orthorhombic GeS (space group Pnma), freestanding sheet, 4 monolayers by DFT-LDA => IP 5.2 eV; vs measured: GeS (orthorhombic (GeS-type, Pnma)): ionisation energy 5.7 eV (photoemission)
Li2SnN2 (space group P-3m1), (11-20) surface, 8.1 Å film by r²SCAN => IP 4.4 eV
GaSb, (110) film, about 9 Å thick, with P for the outermost Sb by HSE06@PBE => IP 5.2 eV
K2Pb3C3O9F2 (space group P6_3/mmc), freestanding sheet, 1 ML by PBE+D3(BJ) => IP 5.1 eV
zinc-blende ScN, (110) face, 5.1 Å thick layer by r²SCAN => IP 3.6 eV
WMoSe4 (space group Pmmn), sheet, 2 layers by GGA-PBE => IP 5.0 eV
GeSi2N4 (space group P21/m), (010) surface, 5.9 Å film by WC => IP 6.1 eV
phenacite-type Ge3N4, (0001) face, 4.6 Å thick layer by DFT-LDA => IP 6.3 eV
α-cristobalite GeO2 (space group P41212), (001) surface, 7.2 Å film by vdW-DF => IP 8.0 eV
In2GaSb2As (space group Cm), (010) face, 6.7 Å thick layer by GGA-PBE => IP 4.7 eV
α-quartz SiO2, (0001) face, 5.5 Å thick layer by GGA-PBEsol => IP 8.3 eV; vs measured: SiO2 (amorphous): ionisation energy 9.4 eV
beta-GaSe (space group P63/mmc), sheet, 2 layers by HSE06@PBE => IP 5.9 eV; vs measured: GaSe (P-6m2): ionisation energy 5.4 eV (ultraviolet photoemission in ultrahigh vacuum)
NaMgF3 (space group Pnma), (100) surface, 8.2 Å film by GGA-PBE => IP 7.8 eV
Sb2Se2Te (space group R3m), freestanding sheet, 1 ML by GGA-PBE (remark: doubtful) => IP 5.5 eV
Al2GaP2As (space group Imm2), (010) face, 5.9 Å thick layer by HSE06@PBE => IP 5.6 eV
columbite TiO2, (001) face, 12.2 Å thick layer by r²SCAN+rVV10 => IP 7.2 eV; vs measured: TiO2 (P42/mnm): ionisation energy 7.36 eV (single crystal, (001) face, photoelectron spectroscopy)
InAlAsSb (space group P3m1), (11-20) face, 6.5 Å thick layer by GGA-PBEsol => IP 5.1 eV
WMoS4, vanadium at the W position in a sheet, 1-in-6 replacement by HSE (remark: doubtful) => IP 6.2 eV
chalcopyrite CuInSe2 (space group I-42d), (110) surface, 10.2 Å film by r²SCAN+D3(BJ) => IP 5.1 eV; vs measured: CuInSe2 (I-42d): ionisation energy 5.65 eV (single crystal, (011) face, photoelectron spectroscopy)
Ca2PI (space group R-3m), (11-20) surface, 4.3 Å film by r²SCAN => IP 4.1 eV
InGaSe2, neutral Se-site vacancy (next to 3 In) in a sheet, +2% in-plane biaxial strain, 36-atom supercell by GGA-PBEsol => IP 5.5 eV
GaBP2 (space group P3m1), (11-20) surface, 7.0 Å film by HSE06@PBE => IP 5.6 eV
zircon-type HfSiO4, (110) face, 4.7 Å thick layer by GGA-PBE => IP 7.8 eV
Mg4ZnO5 (space group C2/m), (100) face, 17.2 Å thick layer by GGA-PBEsol => IP 4.3 eV
Al3As2Sb (space group Imm2), (100) face, 4.1 Å thick layer by PBEsol+D3(BJ) => IP 5.3 eV
BiSbTe3 (space group P2_1/m), freestanding sheet, 2 monolayers by PBE+D3 => IP 4.9 eV
BiBr3, freestanding sheet by GGA-PBEsol => IP 7.2 eV
Pb3STe2 (space group P-3m1), (10-10) surface, 7.8 Å film by GGA-PBE => IP 4.6 eV
SnGe2N4 (space group P21/m), (010) surface, 6.4 Å film by SCAN => IP 6.2 eV
ZrSnS4 (space group P2/m), freestanding sheet, 2 monolayers by r²SCAN+rVV10 => IP 6.9 eV
A-type La2O3, (0001) face, 18.5 Å thick layer by DFT-LDA => IP 5.9 eV
Bi3SbS6, sheet by r²SCAN (remark: doubtful) => IP 6.3 eV